CdSb (No. 61) by BEEF-vdW, with its ensemble's spread -> heat of formation -0.05 eV atom⁻¹ [measured: formation enthalpy = -15.1 kJ/mol, or -0.0781 eV/atom (298 K)]
Ni2HfGa (Fm-3m) by optB86b-vdW -> heat of formation -0.57 eV atom⁻¹
AlB2-type VB2 (P6/mmm) by BEEF-vdW -> heat of formation -0.74 eV atom⁻¹ [measured: formation enthalpy = -0.7044 eV/atom (hexagonal)]
zinc-blende GaSb (F-43m) by hybrid DFT (HSE06) -> heat of formation -0.24 eV atom⁻¹ [measured: formation enthalpy = -41.9 kJ/mol, or -0.217 eV per atom]
Ga2Sn2S5 (Pna21) by vdW-DF-cx -> heat of formation -0.63 eV atom⁻¹
Cu₃N (No. 221) by vdW-DF-cx -> heat of formation 0.28 eV atom⁻¹ [measured: formation enthalpy = 74.4 kJ/mol (D0_9, 298.15 K)]
CsCl-type TlI (Pm-3m) by revPBE+D3 (remark: D3 may have made this false) -> heat of formation -0.68 eV atom⁻¹ [measured: TlI (Cmcm): formation enthalpy = -29.7 kcal/mol (298 K)]
WOF4 (P-1) by r2SCAN+rVV10, corrected for spin-orbit coupling -> heat of formation -2.78 eV atom⁻¹ [measured: WOF4 (C2/m): formation enthalpy = -333.3 kcal/mol (298 K)]
Laves phase RbBi₂ by DFT (PBE) -> heat of formation -0.31 eV atom⁻¹
Au2HfAl (Fm-3m) by vdW-DF3-opt2 -> heat of formation -0.53 eV atom⁻¹
CsSmCdSe3 (Cmcm) by optB88-vdW -> heat of formation -1.43 eV atom⁻¹
TaMn2 (P63/mmc) by r2SCAN, corrected for spin-orbit coupling -> heat of formation -0.10 eV atom⁻¹ [measured: formation enthalpy = -43.51 kJ/mol (C14 Laves, MgZn2-type, high-temperature direct synthesis calorimetry)]